Calculated properties

Ag2 Cu1 Mg3 in P4/mmm
functional: PBEsol
remark: without LO-TO splitting
highest optical phonon frequency at Γ: 269 cm-1

Cu1 Ir2 Nb1 in P4/mmm
functional: HISS
remark: without LO-TO splitting
highest optical phonon frequency at Γ: 219 cm-1

Ga1 La1 Ni2 in R-3m
functional: r2SCAN
calculated electronic band gap: 0.00 eV

F6 Fe1 La1 in Fm-3m
functional: HSE06
magnetic moment per atom: 0.62 μ_B/atom

Ga2Al3P3Sb2 in Imm2
functional: r2SCAN
remark: doubtful
electron effective mass: 0.38 mₑ

Ba3 Ca3 S1 Se5 in Cm
functional: PBEsol
average high-frequency dielectric constant: 5.704
mean long-wavelength refractive index: 2.388

Cd1 Mg4 O6 Zn1 in P-3m1
functional: SevenNet-0+D3(BJ) (machine-learned potential)
remark: without LO-TO splitting
highest optical phonon frequency at Γ: 605 cm-1

SnGeTiO6 in P312
functional: LAK
formation energy: -2.37 eV/atom

Cu1 Ni2 Ta1 in Pmmm
functional: OFR2
formation energy: -0.13 eV/atom

Mn3 Nb2 Ti1 in P4/mmm, -0.5% strain applied along the [100] axis
functional: PBEsol
magnetic moment per atom: 0.04 μ_B/atom

Ga2 Mg1 S3 Se1 in P1
functional: r2SCAN
calculated direct band gap: 3.067 eV

SnSi5C6 in Pmm2
functional: PBEsol
electron effective mass: 0.29 mₑ

Rb2CrBr4 in I4/mmm
functional: PBEsol
bulk modulus K: 20 GPa

Au1 Ba1 Mg2 Si1 in I4mm
functional: HSEsol
calculated electronic band gap: 0.00 eV

In1 Ni5 in Cmmm
functional: PBEsol+DMFT
largest lasting magnetic moment of any d shell in the paramagnetic regime: 0.233 μ_B
largest unscreened (instantaneous) d-shell local moment: 1.022 μ_B
effective mass enhancement: 2.031

HfTi2N2 in Immm, at 5 GPa
functional: PBEsol
remark: without LO-TO splitting
highest optical phonon frequency at Γ: 646 cm-1

MnCoSi4 in P4/mmm, on the lattice of MnOsSi4
functional: HSE06
N(E) within ~0.2 eV of E<sub>F</sub>: 0.351 states/eV per atom

ordered GaAs<sub>0.2</sub>Sb<sub>0.8</sub> in I-4m2
functional: r2SCAN
volume per atom: 27.6 A^3/atom

Br3 Cl2 In2 Tl3 in Cm, (001) plane strained biaxially by +1.2%
functional: r2SCAN
remark: without LO-TO splitting
highest optical phonon frequency at Γ: 122 cm-1

Ga1 Ge3 In2 La3 Y3 in C2
functional: PBEsol
polycrystalline P-wave velocity: 4.285 km s⁻¹
S-wave velocity of the polycrystalline material: 2.441 km s⁻¹
θ<sub>D</sub>^el: 272.5 K

Ge2 La1 Pt2 Zr1 in P-3m1
functional: HSE06
bulk modulus K: 128 GPa

C1 Si5 in P2/m
functional: LDA
volume per atom: 16.0 A^3/atom

Ag2 Co1 Pd3 in P4/mmm
functional: r2SCAN
lattice parameter a: 2.811 Å
c: 11.50 Å
theoretical density: 10.85 g/cm^3
mean nearest-neighbour distance: 2.702 Å
mean bond length at the Co site for 12-fold coordination: 2.666 Å

TiSiO4 in P63mc
functional: HSE06+BSE
lowest direct exciton binding energy: 2.087 eV
photon energy of the first optically allowed exciton resonance: 4.111 eV
index of refraction n at a wavelength of 589 nm accounting for electron-hole attraction: 1.675

Cs2NbF4 in I4/mmm
functional: HSE06
calculated electronic band gap: 0.00 eV

C54 TiSi2 in Fddd, -1.2% biaxial strain in the (001) plane
functional: MACE-MPA-0 (machine-learned potential)
volume per atom: 13.7 A^3/atom
experimental value: unstrained TiSi2 (Fddd): volume 14.14 Å³/atom (diffraction)

CaPdH6 in R-3m
functional: RPA@r2SCAN
formation energy: -0.16 eV/atom

B1 S3 Sc1 in C2/m
functional: PET-OMAD-S (machine-learned potential)
formation energy: -1.06 eV/atom

Al1 Cu1 S4 Zn2 in I-4
functional: PET-OMAD-S (machine-learned potential)
volume per atom: 18.6 A^3/atom

Ba1 Cu2 O2 in I4<sub>1</sub>/amd, applied [100]–[001] shear of +3%
functional: LDA
elastic strain energy: 0.725 meV per atom
τ: 0.485 GPa

Cd1 Te6 Zn5 in R3m
functional: PBEsol
remark: doubtful
average high-frequency dielectric constant: 9.012
Tr(κ<sub>L</sub>)/3 at room temperature: 6.704 W/(m K)
lattice contribution to the thermal conductivity normal to the c axis at room temperature: 7.450 W/(m K)
lattice contribution to the c-axis thermal conductivity at room temperature: 5.212 W/(m K)
mean phonon thermal conductivity κ<sub>ph</sub> at room temperature, excluding phonon-isotope scattering: 6.883 W/(m K)
mean long-wavelength refractive index: 3.002

Na1 Se1 Te1 Y1 in R3m
functional: vdW-DF-C09
electron effective mass: 0.45 mₑ